DFT-HSE06 predicts that Hg3Zn3SeTe5 (Pm, No. 6) has a calculated largest gap near EF of 0.674 eV and a calculated HOMO-LUMO energy gap ΔEHL of 0.674 eV.
HSE12s predicts that TiCo2Al5 (I4/mmm, No. 139) has a calculated band-gap energy of 0.0 eV.
DFT-r2SCAN gives a neutral gold vacancy (V_Au) (site 3 of 4) in PdAu9Ag2 (P4/mmm, No. 123) (24 atoms/cell) (remark: doubtful: the cell, or its vacuum, may be too small for this result) an average outward displacement of the defect's nearest neighbors of -0.029 Å.
DFT-HSE06 predicts that the (001) surface of Ir2In5 (C2/c) (3.8 Å film) has an electronic DOS in a window of about ±0.2 eV centered on the Fermi energy of 0.486 states/eV per atom.
DFT (LDA) gives the (0 0 1) face of Hf2CoN2 (I4/mmm, No. 139) (17.4 Å thick layer) an electronic DOS in a window of about ±0.2 eV centered on the Fermi energy of 0.392 states/eV per atom.
DFT-r2SCAN gives Mg3HfTi2Pd6 (Cmmm, No. 65) a bulk modulus of 104 GPa.
DFT-r2SCAN predicts that Au6CuAl2 (Fmmm, No. 69) has a calculated band-gap energy of 0.0 eV.
MS-B86bl gives Y2HfN3 (P-3m1, No. 164) an electronic DOS in a window of about ±0.4 eV centered on the Fermi energy of 0.182 states/eV per atom.
rVV10 gives a nanosheet of Hf4SnSe9Te (Cm, No. 8) (1-layer) a cleavage energy of 0.4 J/m^2.
DFT-PBEsol predicts that Zn3As2O8 (P-1, No. 2) has a volume per atom of 12 Å³ per atom. Experimentally, Zn3As2O8 (P21/c) has a volume of 13.25 Å³/atom (diffraction).
DFT (LDA) predicts that HfTi2C2N (I4mm, No. 107) (remark: doubtful: it includes the strain energy of another functional's geometry) has a ΔHf of -1.3 eV per atom.
DFT-r2SCAN predicts that Ag2Cu2AlInGa2Se4Te4 (C2, No. 5) has a ΔHf of -0.5 eV per atom.
MACE-MPA-0 (machine-learned potential) predicts that CoCu2Al2 (I4mm, No. 107) has a lowest Γ-point phonon frequency excluding acoustic modes (imaginary reported as negative) of 124.8 1/cm.
DFT-r2SCAN predicts that Ir4Co (I4/m, No. 87) has a volume per atom of 14 Å³ per atom.
DFT-HSE06 predicts that the (1 0 0) face of Rb2NiBr5 (I4mm, No. 107) (11.1 Å thick layer) has an E_surf of 0.1 J/m^2.
DFT-PBEsol gives Sc4SbS2 (P21/m) an electronic DOS in a window of about ±0.4 eV centered on the Fermi energy of 0.586 states/eV per atom.
DFT-r2SCAN gives SrNi4O8 (R-3m) an electronic DOS in a window of about ±0.4 eV centered on the Fermi energy of 0.354 states/eV per atom, a DOS spin polarization near EF of 12.96 % and a largest local spin magnetic moment μ_spin of 1.671 μ_B.
BLYP predicts that CuAgZnBr4 (P222, No. 16) has a volume per atom of 30 Å³ per atom.
MACE-MPA-0 (machine-learned potential) predicts that the (0 0 1) face of Ir2Co5 (C2/m, No. 12) (11.2 Å thick layer) has an E_surf of 2.5 J/m^2.
DFT-HSE06 gives the (1 0 0) face of LaRhGeO (P4/nmm, No. 129) (8.2 Å thick layer) an ionization potential of 3.7 eV.
DFT (LDA) predicts that the (0 0 1) face of ordered Zr0.8Ti0.2C (I4/mmm, No. 139) (11.5 Å thick layer) has an electronic DOS in a window of about ±0.2 eV centered on the Fermi energy of 0.171 states/eV per atom.
DFT-PBEsol predicts that Ru3Co4Rh (Pmm2, No. 25) has an electronic DOS in a window of about ±0.4 eV centered on the Fermi energy of 1.230 states/eV per atom, a DOS spin polarization near EF of -2.65 %, a largest local spin magnetic moment μ_spin of 1.495 μ_B and a ΔH_mix relative to Ru3Rh5 (Pmm2) and Ru3Co5 (Pmm2) of 7.495 meV per atom.
DFT-r2SCAN gives Cl substituting for O (3-fold site) in CaPt2AuO6 (C2/m) (1 in 18) a lattice constant a of 7.269 Å, a b of 10.41 Å, a unit-cell parameter c of 3.393 Å, a ⟨d⟩ from the doped site to its 3 NNs of 2.282 Å and a lattice volume change on a per-atom basis of 4.202 %.
DFT-HSE06 gives RuNi4Al5 (P4/mmm, No. 123) a calculated band-gap energy of 0.0 eV.